Calculated properties

We ran r²SCAN on NbVAl (Imma, no. 74) and found that its volume is 15.6 Å³ per atom.
When In$_4$NSbPAs (Cm, no. 8) is calculated with SOGGA, the volume is 24.7 Å³ per atom.
When Mg$_2$SiO$_4$ (dimagnesium silicate) (P$\bar{3}$m1, no. 164) is calculated with PET-OMat-S+D3(BJ) (machine-learned potential), the volume is 10.5 Å³ per atom. In experiments on Mg2SiO4 (Pnma), the volume is 10.37 Å³/atom (diffraction).
We ran HISS+SOC on Pb$_2$Hg$_4$Se$_3$S$_3$ (P1, no. 1) (remark: doubtful: it relaxed to a cell whose proportions differ from the given one's by over 8%) and found that its volume is 29.6 Å³ per atom.
When InGa2Al3As4Sb2 (Cm) (-3% uniaxial strain along [100]) is calculated with GGA-PBEsol, the volume is 25.2 Å³ per atom.
We ran GGA-PBEsol on half-Heusler HfRhSb and found that its volume is 20.1 Å³ per atom.
When Nb$_4$Mo$_3$Ru (Pmmm, no. 47) is calculated with GGA-PBEsol, the volume is 16.1 Å³ per atom.
We ran GGA-PBEsol on Li$_2$InGaTe$_4$ (I$\bar{4}$, no. 82) and found that its volume is 30.8 Å³ per atom.
We ran SevenNet-l3i5 (machine-learned potential) on Fe3CoMn2 (P4/mmm) and found that its volume is 10.8 Å³ per atom.
We ran MS0 on Na2Be2SbAs (P-6m2) (1 + 1 superlattice) and found that its volume is 20.8 Å³ per atom.
When Sc5Al3N8 (R-3m) is calculated with HSE, the volume is 10.1 Å³ per atom.
When MoAsP (C2/m, no. 12) is calculated with r²SCAN, the volume is 15.9 Å³ per atom.
We ran MACE-MPA-0 (machine-learned potential) on Mg$_4$ZrAg (P4/mmm, no. 123) and found that its volume is 21.0 Å³ per atom.
When SnBrI$_3$ (P2$_1$, no. 4) (at 1 GPa) is calculated with DFT-LDA, the volume is 37.2 Å³ per atom.
When TiZr$_3$SSe$_7$ (P3m1, no. 156) (+1% biaxial strain in the (0001) plane) is calculated with DFT-LDA, the volume is 22.7 Å³ per atom.
We ran PET-OMat-S (machine-learned potential) on Al$_4$NAs$_2$P (R3m, no. 160) and found that its volume is 19.4 Å³ per atom.